According to PBEsol, tetragonal magnesium hafnium zirconium oxide (Mg$_2$HfZrO$_6$) [No. 87] has a volume of 12.2 Å³/atom.
According to AM05, SrSiAs [R3] has a volume of 25.3 Å³/atom.
According to MACE-MPA-0 (machine-learned potential), tetragonal Pb-Ga compound PbGa$_4$ [No. 125] has a volume of 22.8 Å³/atom.
At the PBE+D3(BJ) level, GaVS2Se2 [Pm] shows a volume of 19.5 Å³/atom.
Measurements on NbO2 (I41/a) find a volume of 11.71 Å³/atom (diffraction). According to PBEsol, rutile NbO2 [P42/mnm] has a volume of 11.6 Å³/atom.
At the PBE level, trigonal indium gallium aluminum nitride (In$_3$Ga$_2$Al$_3$N$_8$) [No. 156] ([11-20] axis strained uniaxially by -1.2%) shows a volume of 12.8 Å³/atom.
At the PBEsol level, Sn2Sb2Te5 [P-1] (P-1 order with 50% unlike pairs) shows a volume of 32.5 Å³/atom.
In experiments on unstrained PdZn (P4/mmm), the volume is 14.06 Å³/atom (diffraction). At the MACE-MPA-0 (machine-learned potential) level, L10 PdZn [P4/mmm] (-2% uniaxial strain along [100]) shows a volume of 14.4 Å³/atom.
In the lab, unstrained CsCl (Pm-3m) shows a volume of 34.84 Å³/atom (diffraction). At the PW91 level, B2 cesium chloride (under biaxial strain of +0.5% in the (111) plane) shows a volume of 36.8 Å³/atom.
At the PBEsol level, trigonal Ga$_4$PAs$_3$ [No. 156] shows a volume of 22.0 Å³/atom.
According to PET-OMAD-S (machine-learned potential), trigonal indium gallium aluminum nitride (In$_4$GaAl$_3$N$_8$) [No. 156] has a volume of 13.0 Å³/atom.
When Ta (Im-3m) is measured, the volume is 18.06 Å³/atom (diffraction). At the PET-OMat-S (machine-learned potential) level, cubic tantalum [No. 229] shows a volume of 18.2 Å³/atom.